DFT results

compound & symmetry & case & functional & remark & result & expt. \\
\hline
PdIn$_{6}$ intermetallic & P4/mmm, No. 123 & - & hybrid DFT (HSE06) & - & computed bandgap 0.00 eV & - \\
C1 S14 & R-3m, No. 166 & at 2 GPa & RS-DDH & - & computed bandgap 3.89 eV & - \\
TaRuCoGa intermetallic & F-43m, No. 216 & - & DFT (PBEsol) & - & magnetic moment per atom 0.24 μ_B/atom & - \\
α-KrF2 & I4/mmm & at 1 GPa & DFT-LDA & without LO-TO splitting & maximum zone-center phonon frequency (no LO-TO splitting) 521 cm⁻¹ & - \\
NiAgCu6 & P2/m & at 5 GPa & DFT (r2SCAN) & - & cell parameter a 4.379 Å; unit cell dimension b 2.587 Å; unit-cell parameter c 8.439 Å; crystallographic density D$_{x}$ 9.700 g/cm³; mean distance to the closest neighbouring atom 2.481 Å; shortest bond length from Cu to its first coordination sphere 2.436 Å & - \\
Br1 I3 K2 Sn1 & I4mm, No. 107 & - & hybrid DFT (HSE06) & - & computed bandgap 1.32 eV & - \\
Re1 Se1 Te1 & - & 2D slab & DFT-LDA & - & WF 4.53 eV & - \\
tantalum selenide Ta$_{2}$Se$_{3}$ & P2$_{1}$/m, No. 11 & +3% biaxial strain in the (001) plane, other dimensions held & PET-OMat-S (machine-learned potential) & - & strain energy E$_{s}$ 14.53 meV atom⁻¹; average in-plane stress (σ$_{xx}$ + σ$_{yy}$)/2 (tensile > 0) 3.425 GPa & - \\
rubidium tin antimonide Rb$_{2}$SnSb$_{2}$ & Ibam, No. 72 & - & rVV10 & doubtful: it includes the strain energy of another functional's geometry & formation energy from the elements -0.35 eV/atom & - \\
VRh & P4/mmm & at 6 GPa & PET-OMAD-S (machine-learned potential) & - & V/N 12.8 A^3/atom & VRh (P4/mmm) at ambient pressure: volume 13.58 Å³/atom (diffraction) \\
arsenic pentaselenide & C2/m, No. 12 & on the lattice of As2Te5 & rev-vdW-DF2 & - & mean distance to the closest neighbouring atom 2.556 Å; mean first-shell distance ⟨R⟩ for the Se site 2.659 Å & - \\
ZrTiO4 & I-4m2 & - & GW (G₀W₀@r2SCAN) & - & computed minimum direct band gap 4.215 eV & ZrTiO4 (alloy, Pbcn): band gap 3.65 eV (diffuse reflectance at room temperature) \\